Calculations on orthorhombic perovskite SrZrO3 (Pnma) (+2.4% uniaxial strain along [100]) with LDA yield a computed direct band gap of 3.575 eV.

Calculations on K2TaNbO6 (Cm) with DD-r2SCANH yield a computed direct band gap of 4.436 eV.

With GW (G0W0@PBEsol), we obtain for In2GeF4 (I4/mmm) a computed direct band gap of 2.881 eV and a median optical excitation energy of 4.936 eV.

With HSE06+D3, we obtain for C8H7ClO2Ru (P-1) (at 4 GPa) a computed direct band gap of 3.925 eV.

Calculations on Lu2SSe2 (Immm) (-1% uniaxial strain along [001]) with r2SCAN yield a computed direct band gap of 1.831 eV.

Calculations on BaSrAs2O6 (Cm) with HSE06 yield a computed direct band gap of 2.941 eV and a median optical excitation energy of 9.030 eV.

Calculations on β-KrF2 (at 4 GPa) with rVV10 yield a computed direct band gap of 2.430 eV.

With GW (G0W0@HSE06), we obtain for MgSc2SnO6 (P-3m1) a computed direct band gap of 2.933 eV and a median optical excitation energy of 10.35 eV.

Calculations on Rb2CaMgSb2 (P-4m2) (+1% uniaxial strain along [001]) with SCAN0 yield a computed direct band gap of 2.676 eV, an E_strained − E_unstrained of 0.230 meV atom⁻¹ and a uniaxial normal stress (compression negative) of 0.244 GPa.

Calculations on SrO3 (P-421m) with HSE06 yield a computed direct band gap of 4.753 eV, an arithmetic mean of the Voigt and Reuss shear moduli of 39.84 GPa, a polycrystalline Young's modulus (Hill) of 101.1 GPa, a stiffness matrix element C11 of 127.6 GPa, a stiffness matrix element C12 of 81.67 GPa and a stiffness matrix element C13 of 23.70 GPa.

With PBEsol, we obtain for Cs2YScSe4 (P-3m1) (+2.4% biaxial strain in the (11-20) plane) a computed direct band gap of 1.873 eV.

With HSE06, we obtain for GaInPAs (Pmm2) (at 1 GPa) a computed direct band gap of 1.225 eV.

Experimentally, BaTiO3 (tetragonal, P4mm) has a smallest direct gap of 3.13 eV (single crystal, 298 K, from k^2 extrapolation, optical absorption edge). With HSEsol, we obtain for BaTiO3 (I4/m) a computed direct band gap of 3.990 eV.

With BLYP, we obtain for MgZn5S4Se2 (P3m1) (at 4 GPa) a computed direct band gap of 1.805 eV.

Calculations on MgPb4S3Se2 (R3m) with LDA yield a computed direct band gap of 0.978 eV.

Calculations on AgAlO2 (P63/mmc) (+1.2% biaxial strain in the (11-20) plane) with HSE06 yield a computed direct band gap of 3.934 eV, a median optical excitation energy of 6.752 eV, an E_strained − E_unstrained of 3.881 meV atom⁻¹ and a mean biaxial stress (tension positive) of 4.915 GPa.

Calculations on BaK2GeSSe3 (P1) with LDA yield a computed direct band gap of 1.918 eV.

Calculations on Ag2CdSiSe4 (Pmn21) with LDA yield a computed direct band gap of 0.202 eV.

In the lab, N2 (Pa-3) shows an optical gap of 8.5 eV (film, 6 K, VUV absorption). With HSE12, we obtain for α-N (Pa-3) (remark: doubtful: the result may owe much to the strain of another method's geometry) a computed direct band gap of 10.26 eV.

When Mg2SiO4 (forsterite, Pnma) is measured, the band gap is 8.8 eV (298 K, approximate value). Calculations on β-Mg2SiO4 with evGW0@r2SCAN yield a computed direct band gap of 8.126 eV.

With evGW@r2SCAN, we obtain for In5AlGa2PAs7 (Pm) a computed direct band gap of 0.803 eV.

With r2SCAN+D3(BJ), we obtain for C14H30Cl2N4O8 (P1) (at 2 GPa) a computed direct band gap of 5.536 eV.

With LDA, we obtain for Ba3ZrTi2O9 (Pmm2) (+3% biaxial strain in the (010) plane) a computed direct band gap of 2.563 eV.

With r2SCAN, we obtain for Fr3K2AgSbP (R3m) a computed direct band gap of 1.468 eV.